formula  space group  system  method  remark  result  observed
ZrMoC  I41md  -  revPBE  -  density of states within about 0.2 eV of the Fermi level 0.573 states/eV per atom  -
NbC2  P6/mmm  -  r²SCAN  -  density of states within about 0.2 eV of the Fermi level 0.435 states/eV per atom; mean Fermi velocity 8.414 10⁵ m/s  -
B3N2As  I-4m2  -  PBEsol  -  mean electron mass 0.27 m_e  -
LaIn3  Pm-3m  -  LDA  doubtful  mean Fermi velocity 6.667 10⁵ m/s  -
kotulskite (PdTe)  P63/mmc  -1.2% uniaxial strain along [0001]  PET-OMat-S (machine-learned potential)  -  volume 21.9 Å³/atom  unstrained PdTe (P63/mmc): volume = 21.17 Å³/atom (diffraction)
gamma-TiCu  P4/nmm  at 1.5 GPa  PBEsol  -  resistivity times mean free path, ρλ (in the basal plane) 9.371 10⁻¹⁶ Ω m²; resistivity times mean free path, ρλ (along c) 13.65 10⁻¹⁶ Ω m²  -
CuAu-ordered GaAlN2  -  -  PBE  -  hole mass (harmonic mean over directions) 0.519 m_e  -
tetragonal LaOCl  -  -  r²SCAN  -  lattice constant a 4.114 Å; lattice constant c 6.939 Å; density 5.382 g/cm³; mean distance to the nearest neighbour 2.648 Å  a = 4.119, c = 6.883 Å (PbFCl type), density = 5.41 g/cm³ (PbFCl type, X-ray density from lattice constants, X-ray diffraction)
Y3CuAu2  P-3m1  -  PBEsol  -  volume 21.7 Å³/atom  -
B2 CoAl  Pm-3m  -  PET-OMAD-S (machine-learned potential)  -  longitudinal speed of sound in a polycrystal 7.237 km/s; transverse speed of sound in a polycrystal 4.244 km/s; elastic Debye temperature 625.3 K  Debye temperature = 630 K (calorimetric, adiabatic low-temperature calorimetry)
SrCa3  Pm-3m  -  PET-OMAD-S (machine-learned potential)  -  transverse speed of sound in a polycrystal 1.989 km/s; elastic Debye temperature 188.3 K  -
Li4SeS  R-3m  (1+1) SL  PET-OMat-S (machine-learned potential)  -  shear modulus (Hill average) 27.43 GPa; Young's modulus (Hill average) 66.29 GPa; Poisson's ratio (Hill average) 0.208; longitudinal speed of sound in a polycrystal 5.685 km/s; transverse speed of sound in a polycrystal 3.451 km/s; elastic Debye temperature 444.4 K  -